Computed values

| crystal | symmetry | system | theory | calculated band-gap energy [eV] | measured |
|---|---|---|---|---|---|
| C40H24S2 | P-1 | - | rVV10 | 0.80 | C40H24S2 (P-1): optical gap 1.81 eV (film, UV-vis absorption onset) |
| C9H8BrNO2 | P-1 | at 2 GPa | HSE06+D3 | 2.60 | - |